[GFN1-xTB (tight binding)] 4H-silicon carbide [P6_3mc, No. 186], ε_biax = -2.4% in the (0001) plane: volume = 10.9 Å³/atom [experiment: unstrained SiC (R3m): volume 10.35 Å³/atom (diffraction)]
[GGA-PBE] intermetallic Nb8Mn2Cu5 [P4_2/mnm, No. 136]: largest spin moment on one atom = 2.810 μB
[GGA-PBEsol] intermetallic MoIr [P-3m1, No. 164]: formation energy = 0.10 eV/atom
[TPSS] intermetallic TaTiNb2Cu4 [P4mm, No. 99], 16 GPa: density of states within about 0.2 eV of the Fermi level = 0.792 states/eV per atom
[EAM (force field)] intermetallic MoCu2Al [F-43m, No. 216]: volume = 14.2 Å³/atom
[HSE] Pb2BiTaO6 [Fm-3m]: theoretical smallest direct gap = 1.911 eV
[PET-OMat-S (machine-learned potential)] CsYHgSe3 (cesium yttrium mercury selenide) [Cmcm, No. 63], ε_biax = -1% in the (001) plane: volume = 32.3 Å³/atom [experiment: unstrained CsYHgSe3 (Cmcm): volume 30.65 Å³/atom (153 K, diffraction)]
[r²SCAN] gamma-tin nitride, 6 GPa: electron effective mass = 0.14 m_e
[DFT-LDA] BeGeCTe [R3m, No. 160], in the BeSnCTe lattice: density of states within about 0.2 eV of the Fermi level = 0.576 states/eV per atom, mean Fermi velocity = 5.906 10⁵ m/s
[GGA-PBEsol] Mn2IrCoGe2 (manganese iridium cobalt germanide) [P-6m2, No. 187], ε_biax = -2% in the (0001) plane: magnetic moment = 0.95 μB/atom
[revPBE] WTaSiN [Pmm2, No. 25]: formation energy = -0.19 eV/atom
[r²SCAN] Al3As2Sb [P3m1, No. 156], ε_biax = -1% in the (0001) plane: strain normal to the (0001) plane = 0.435 %
[PET-OMat-S (machine-learned potential)] Tl2ClBr [R-3m, No. 166] (remark: without LO-TO splitting): highest zone-center phonon = 121 cm-1
[r²SCAN] Cu2CdSnO4 (copper cadmium tin oxide) [P-3m1, No. 164], 8 GPa: density of states within about 0.2 eV of the Fermi level = 0.300 states/eV per atom, spin polarisation near the Fermi level = -66.03 %, largest spin moment on one atom = 0.191 μB
[GGA-PBEsol] L10 NiCu [P4/mmm, No. 123], uniaxial [110] strain of -0.5%: volume = 10.8 Å³/atom
[GW (G0W0@PBE)] SrHfO3 [R3m], on the lattice of SrTiO3: theoretical smallest direct gap = 5.766 eV [experiment: SrHfO3 (Pnma): band gap 6.1 eV (film, spectroscopic ellipsometry)]
[DFT-LDA] TiNb2N3 (titanium niobium nitride) [P4/mmm, No. 123]: density of states within about 0.4 eV of the Fermi level = 0.462 states/eV per atom
[MACE-MPA-0 (machine-learned potential)] RuPtNiSi6 (ruthenium platinum nickel silicide) [Imm2, No. 44]: shear modulus (Hill average) = 23.18 GPa, Young's modulus (Hill average) = 66.22 GPa
[GGA-PBEsol] intermetallic MgZn [P-6m2, No. 187], +1.5% biaxial (0001) strain at constant perpendicular cell length: density of states within about 0.2 eV of the Fermi level = 0.303 states/eV per atom, mean Fermi velocity = 10.82 10⁵ m/s, energy relative to the unstrained cell = 2.816 meV/atom, mean in-plane stress, positive in tension = 1.609 GPa
[DFT-LDA] ScSbSe2Te [R3m, No. 160], uniaxial [1-100] strain of +0.75%: theoretical band gap = 0.44 eV
[LAK] Y2FeAlO6 (yttrium iron aluminum oxide) [Fm-3m, No. 225]: density of states within about 0.2 eV of the Fermi level = 0.425 states/eV per atom, spin polarisation near the Fermi level = -100 %, largest spin moment on one atom = 0.884 μB
[GGA-PBEsol] rorisite (CaFCl) [P4/nmm, No. 129]: static dielectric constant = 10.7
[DFT-LDA] magnesium oxide (MgO) [Fm-3m, No. 225]: theoretical band gap = 4.69 eV [experiment: band gap 7.8 eV]
[GGA-PBEsol] Cs2Sn2Cl3Br3 [P4mm, No. 99], ε_biax = +1.6% in the (110) plane: volume = 37.0 Å³/atom